Simulation summary

| compound | symmetry | system | method | remark | result | measured |
|---|---|---|---|---|---|---|
| TaNb3 | P4/nmm | - | r²SCAN | - | volume 18.0 Å³ per atom | - |
| TiPbF6 | Fm-3m | - | PBEsol | - | mean electronic relative permittivity 2.522; long-wavelength refractive index (mean over directions) 1.588; birefringence (extraordinary less ordinary index) 0.000; lowest optical phonon at the zone centre (negative if imaginary) -31.89 cm⁻¹ | - |
| AlKTe2 | C2 | - | WC | doubtful: it includes the strain energy of another functional's geometry | formation energy -0.71 eV per atom | - |
| ZnMg2S2Te | Cmc2_1 | - | PBEsol | - | mean electronic relative permittivity 5.480; long-wavelength refractive index (mean over directions) 2.341 | - |
| Sc2CdS4 | P-42m | - | HSE06 | - | mean electron effective mass 0.39 electron masses | - |
| MoTiNb2 | Fm-3m | - | r²SCAN | - | density of states within about 0.2 eV of the Fermi level 1.479 states/eV per atom; mean Fermi velocity 4.450 10⁵ m/s; Drude plasma energy (mean over directions) 7.526 eV; resistivity times mean free path, ρλ (mean over directions) 4.549 10⁻¹⁶ Ω m² | - |
| PtCoGe2Si2 | R-3m | - | LDA | - | density of states within about 0.2 eV of the Fermi level 0.245 states/eV per atom | - |
| ZnMgBa6S8 | R32 | - | HSE06 | - | lowest optical phonon at the zone centre (negative if imaginary) 58.06 cm⁻¹ | - |
| Mn2Ge2STe3 | R3m | - | HSE06 | not the ground state | computed band gap 0.44 eV | - |
| AlAu8 | I4/mmm | - | r²SCAN | - | lowest optical phonon at the zone centre (negative if imaginary) 40.71 cm⁻¹ | - |
| ordered Ga0.625In0.375Sb | P3m1 | - | PBEsol | - | lowest optical phonon at the zone centre (negative if imaginary) 19.51 cm⁻¹ | - |
| TlK2PBr6 | R-3 | - | r²SCAN | - | formation energy -1.19 eV per atom | - |
| InVSbF6 | P3 | under biaxial strain of -1% in the (0001) plane | r2SCAN+rVV10 | without LO-TO splitting | highest zone-center phonon frequency 460 cm⁻¹ | - |
| Zn4Ca4SiGe3 | Imm2 | - | PBEsol | - | bulk modulus 56 GPa | - |
| NbMg2N3 | C2/c | - | r²SCAN | - | mean distance from the Nb site to its 5 nearest neighbours 2.043 Å | - |
| full-Heusler SnCo2Fe | - | - | LDA | - | density of states within about 0.2 eV of the Fermi level 1.626 states/eV per atom; mean Fermi velocity 1.719 10⁵ m/s; spin polarisation near the Fermi level -74.29 %; largest spin moment on one atom 2.618 μB | - |
| Al2In2NP3 | Amm2 | - | PET-OMAD-S (machine-learned potential) | - | lowest optical phonon at the zone centre (negative if imaginary) 48.61 cm⁻¹ | - |
| Al3BN4 | P-43m | under biaxial strain of +1% in the (110) plane | r²SCAN | - | lowest optical phonon at the zone centre (negative if imaginary) 346.8 cm⁻¹; mean electronic relative permittivity 4.515; long-wavelength refractive index (mean over directions) 2.125 | - |
| NaIrS2 | R3m | - | PBEsol0 | - | computed smallest direct gap 2.731 eV | - |
| CdLi2GeSe2Te2 | C2 | - | SevenNet-l3i5 (machine-learned potential) | - | lowest optical phonon at the zone centre (negative if imaginary) 43.12 cm⁻¹ | - |
| ScLuO4 | Cm | - | r²SCAN | - | formation energy -3.20 eV per atom | - |
| Cu4ZrMg | F-43m | - | EAM (force field) | - | shear modulus (Hill average) 43.43 GPa; Young's modulus (Hill average) 115.1 GPa; elastic constant C11 148.0 GPa; elastic constant C12 90.13 GPa; elastic constant C44 57.04 GPa; Poisson's ratio (Hill average) 0.325 | - |
| ordered ZnS0.25Se0.75 | P3m1 | P = 4.5 GPa | HSE06 | - | lattice constant a 3.895 Å; lattice constant c 12.81 Å; density 5.234 g/cm³; mean distance to the nearest neighbour 2.374 Å; shortest distance from Se to its first shell of neighbours 2.403 Å; longest distance from Se to its first shell of neighbours 2.427 Å | - |
| Pb3Hf2O7 | I4/mmm | on the lattice of Ba3Hf2O7 | revPBE0 | - | computed band gap 3.74 eV | - |
| GaNi2Ag | P4/mmm | at the lattice parameters of PdNi2Ga | TM | - | net magnetic moment 0.00 μB per atom | - |
| YAlO3 | P2_1/m | - | HSE06 | without LO-TO splitting | highest zone-center phonon frequency 777 cm⁻¹ | - |
| ordered In0.75Ga0.25P | Pmm2 | - | WC | - | computed band gap 0.72 eV | In0.75Ga0.25P (P63mc): band gap 1.6 eV (nanostructure, 10 K, photoluminescence assigned to band-to-band emission) |
| CaAlYZn | P4mm | - | PET-OMat-S (machine-learned potential) | - | formation energy -0.32 eV per atom | - |
| SrBaK2I6 | R3 | - | DD-RSH-CAM | - | computed band gap 6.58 eV | - |
| chromium monoboride (CrB) | Cmcm | +2.4% shear, axes [100] and [010] | SCAN+rVV10 | - | density of states within about 0.2 eV of the Fermi level 0.593 states/eV per atom; mean Fermi velocity 3.646 10⁵ m/s; energy relative to the unstrained cell 3.434 meV/atom; shear stress 5.596 GPa | - |
| Ga4InN4Sb | R3m | - | HSE06 | - | computed band gap 0.00 eV | - |
| CdFr2Te2 | Ibam | - | PBEsol | - | static dielectric constant 9.3 | - |